Computed values

Crystal, Symmetry, System, Method, Remark, Result, measured
B11 TiAg, -, -1.6% uniaxial strain along [110], HSE06, -, energy relative to the unstrained structure 0.953 meV atom⁻¹; uniaxial stress σ (positive in tension) -1.101 GPa, -
Rb2Se5, C2/m, on the lattice of K2Se5, r2SCAN, -, harmonic mean of the directional hole effective masses 0.462 m0, -
AlFe2Si, Fm-3m, -, OFR2, -, formation energy from the elements -0.4 eV per atom, -
ordered Rb0.5K0.5C, Pmm2, -, PBEsol, -, calculated VBM–CBM gap 3.3 eV, -
FeN, I4/mmm, -, r2SCAN, -, volume 9 A^3/atom, FeN (F-43m): volume 9.99 Å³/atom (diffraction)
CoPtIr2Ge2Si6, Pm, "-3% biaxial strain in the (001) plane, other dimensions held", MACE-MPA-0 (machine-learned potential), -, energy relative to the unstrained structure 33.11 meV atom⁻¹; mean in-plane stress σ_∥ (positive = tensile) -12.05 GPa, -
Hf3O5, C2/c, on the lattice of Ti3O5, HSE06, -, calculated VBM–CBM gap 0.0 eV, -
Hf3SSeTe4, P3m1, at 8 GPa, HSE06+D3(BJ), -, calculated VBM–CBM gap 0.0 eV, -
GeSi6C, Amm2, +0.75% uniaxial strain along [001], PBEsol, -, mean density of states in a window of roughly ±0.2 eV centred on E_F 0.127 states/eV per atom; energy relative to the unstrained structure 0.278 meV atom⁻¹; uniaxial stress σ (positive in tension) 0.815 GPa, -
Co5Ti6, Immm, -, PBEsol, -, mean density of states in a window of roughly ±0.4 eV centred on E_F 1.188 states/eV per atom; polycrystalline shear modulus in the Voigt-Reuss-Hill approximation 51.56 GPa; VRH-averaged elastic modulus E 140.7 GPa; ν_VRH 0.364; polycrystalline P-wave velocity 6.052 km s⁻¹; v_t (polycrystal) 2.799 km s⁻¹, -
V3B4, Immm, -3% uniaxial strain along [001], optB88-vdW, -, mean density of states in a window of roughly ±0.2 eV centred on E_F 0.417 states/eV per atom, -
PdHF6, C2/m, -1.5% biaxial strain in the (001) plane, r2SCAN+D3(BJ), -, calculated VBM–CBM gap 0.0 eV, -
ordered SrCd1.5Zn0.5Ga2, P-4m2, -, PBEsol, -, lowest zone-centre optic mode frequency (negative when imaginary) 32.47 cm^-1, -
ZnAl2O4 spinel, Fd-3m, -0.5% uniaxial strain along [110], r2SCAN, -, energy relative to the unstrained structure 0.246 meV atom⁻¹; uniaxial stress σ (positive in tension) -1.462 GPa, -
PtMoS4, C2/m, -, GFN1-xTB (tight binding), doubtful: it relaxed to a cell whose proportions differ from the given one's by over 8%; without LO-TO splitting, top zone-centre optical mode 312 cm^-1, -
La2Ni2In, P4/mbm, +1.2% biaxial strain in the (100) plane, r2SCAN, -, cell length c 3.915 Å; crystal density 7.455 g/cc; avg. NN distance r_NN 2.785 Å; minimum distance from La to its nearest neighbors 2.955 Å; largest La–ligand distance in the first coordination shell 3.026 Å; (100) out-of-plane strain -1.405 %, "unstrained La2Ni2In (tetragonal Mo2FeB2 type, P4/mbm): a = 7.645, c = 3.891 Å (single crystal, powder XRD)"
TaNbInC, P-3m1, -, PBEsol, -, volume 15 A^3/atom, -
Co2VGeSi2, P4/mmm, -, PBEsol+SOC, -, magnetic moment per atom 0.1 μB per atom, -
Sc2Cu2Ga, P4/mbm, -, PBEsol, "doubtful: the k-mesh, or the interpolation on it, may be too coarse", mean density of states in a window of roughly ±0.2 eV centred on E_F 0.727 states/eV per atom, -
V2CrIr9, P4/mmm, -, PBEsol, -, formation energy from the elements -0.4 eV per atom, -
InGa4AlSb6, Pmm2, -, r2SCAN, -, volume 30 A^3/atom, -
TaRuGe, P-6m2, -, HSE06, -, lowest zone-centre optic mode frequency (negative when imaginary) 120.8 cm^-1, -
SbNO2F6, Cmmm, at 8 GPa, HSE06+D3, -, volume 11 A^3/atom, -
Na2SiN2, C2/m, -, PBEsol, doubtful: the gap is so narrow that the bands may be crossed or inverted, calculated minimum direct band gap 0.254 eV, -